Simulation summary

- α-Si3N4, B replacing Si (site 2 of 2), 1 in 12: r2SCANh theoretical widest gap near the Fermi level 5.322 eV, theoretical gap between filled and empty levels 0.000 eV [experiment: undoped Si3N4 (P31c): optical gap = 5.6 eV (powder, diffuse reflectance edge)]
- W2S3Se [P-3m1, No. 164], As replacing S (site 2 of 3), 16.7% As: DFT-LDA theoretical widest gap near the Fermi level 0.238 eV, theoretical gap between filled and empty levels 0.000 eV
- cesium mercury fluoride Cs2HgF4 [I4/mmm, No. 139], S replacing F (next to 1 Hg), under -1.5% of biaxial strain in the (001) plane (on the ordered crystal's own axes), 1 in 20: HSE06 hybrid DFT theoretical widest gap near the Fermi level 2.497 eV, theoretical gap between filled and empty levels 0.679 eV, net spin moment of the cell 1 μB, largest spin moment on one atom 0.271 μB
- FeCaP2O7 [P-1, No. 2], neutral O vacancy (site 7 of 7), 44-atom cell: HSE06 hybrid DFT (remark: doubtful) theoretical widest gap near the Fermi level 3.359 eV
- zinc-blende InP [F-43m, No. 216], neutral P on the In site, 32-atom cell: HSE06 hybrid DFT theoretical widest gap near the Fermi level 0.775 eV, theoretical gap between filled and empty levels 0.775 eV [experiment: undoped InP (zinc blende, F-43m): band gap = 1.34 eV (300 K)]
- Sr2CaTeO6 [P21/c]: mBJ theoretical widest gap near the Fermi level 5.175 eV, theoretical gap between filled and empty levels 5.175 eV [experiment: band gap = 3.75 eV (monoclinic double perovskite, ceramic, UV-vis diffuse reflectance)]
- lithium tantalum niobium oxide Li2TaNbO6 [R3, No. 146], neutral Nb on the Ta site, 40-atom cell: HSE06@PBE theoretical widest gap near the Fermi level 5.496 eV, theoretical gap between filled and empty levels 5.496 eV
- magnesium indium aluminum oxide MgInAlO4 [Imma, No. 74], Ge replacing Al, 1 in 4: SCAN theoretical widest gap near the Fermi level 2.608 eV, theoretical gap between filled and empty levels 0.000 eV
- lead cadmium selenide Pb4CdSe5 [I4/mmm, No. 139]: GGA-PBE theoretical widest gap near the Fermi level 0.210 eV, theoretical gap between filled and empty levels 0.210 eV
- tantalum oxide Ta2O5 [Cmmm, No. 65], N replacing O (site 2 of 3), 5% N: HSE06@PBE (remark: doubtful) theoretical widest gap near the Fermi level 2.161 eV [experiment: undoped Ta2O5 (phase not stated): band gap = 4.2 eV (300 K)]
- lithium zinc antimonide LiZnSb [Cmc21, No. 36]: GGA-PBE theoretical widest gap near the Fermi level 0.366 eV, theoretical gap between filled and empty levels 0.366 eV
- wurtzite AlAs [P63mc, No. 186]: GGA-PBEsol theoretical widest gap near the Fermi level 1.663 eV, theoretical gap between filled and empty levels 1.663 eV [experiment: AlAs (F-43m): band gap = 2.16 eV (approximate)]
- In3Al5N8 [P3m1], neutral N vacancy (site 2 of 8), 48-atom cell: GGA-PBEsol theoretical widest gap near the Fermi level 0.706 eV, theoretical gap between filled and empty levels 0.000 eV
- In2GaAl3N6 [P31m], Zn substituting for In, 1 in 6: GGA-PBE theoretical widest gap near the Fermi level 1.501 eV, theoretical gap between filled and empty levels 0.000 eV
- WMoS2Se2 [P-6m2]: HSE06@PBE theoretical widest gap near the Fermi level 0.963 eV, theoretical gap between filled and empty levels 0.963 eV [experiment: WMoS2Se2 (alloy, P63/mmc): optical gap = 1.74 eV (nanostructure, UV-Vis absorbance)]
- zinc-blende GaSb [F-43m, No. 216]: r2SCAN meta-GGA theoretical widest gap near the Fermi level 0.405 eV, theoretical gap between filled and empty levels 0.405 eV [experiment: band gap = 0.7 eV (cubic, 300 K)]
- ilmenite TiCdO3 [R-3, No. 148]: B3LYP theoretical widest gap near the Fermi level 4.937 eV, theoretical gap between filled and empty levels 4.937 eV [experiment: TiCdO3 (R-3): band gap = 3.98 eV (film, 125.07 nm, UV-Vis transmission)]
- scandium gallium nitride Sc2GaN3 [Immm, No. 71], Si replacing N (site 1 of 2), 16.7% Si: r2SCAN meta-GGA theoretical widest gap near the Fermi level 0.317 eV, theoretical gap between filled and empty levels 0.000 eV
- CdHfO3 [R3c]: DFT-LDA theoretical widest gap near the Fermi level 2.378 eV, theoretical gap between filled and empty levels 2.378 eV
- M'-type TaYO4, N replacing O (3-fold site), 3.12% N: PBE0 (remark: doubtful) theoretical widest gap near the Fermi level 3.331 eV [experiment: TaYO4 (P2/c): optical gap = 5.1 eV (at an unstated temperature, from absorption and luminescence, on a powder)]
- lutetium scandium titanium oxide LuScTi2O7 [C2, No. 5]: HSE06 hybrid DFT theoretical widest gap near the Fermi level 5.474 eV, theoretical gap between filled and empty levels 5.474 eV
- CdZnGa4O8 [F-43m], neutral O vacancy (next to 1 Cd and 3 Ga), 28-atom cell: PBE0@PBE theoretical widest gap near the Fermi level 2.454 eV, theoretical gap between filled and empty levels 2.454 eV
- Cd2CaC3N6 [C2/m, No. 12], O replacing N (site 1 of 2), 8.33% O: r2SCAN meta-GGA theoretical widest gap near the Fermi level 2.571 eV, theoretical gap between filled and empty levels 0.000 eV
- PbSi2N4 [I-42d, No. 122]: GGA-PBE theoretical widest gap near the Fermi level 0.842 eV, theoretical gap between filled and empty levels 0.810 eV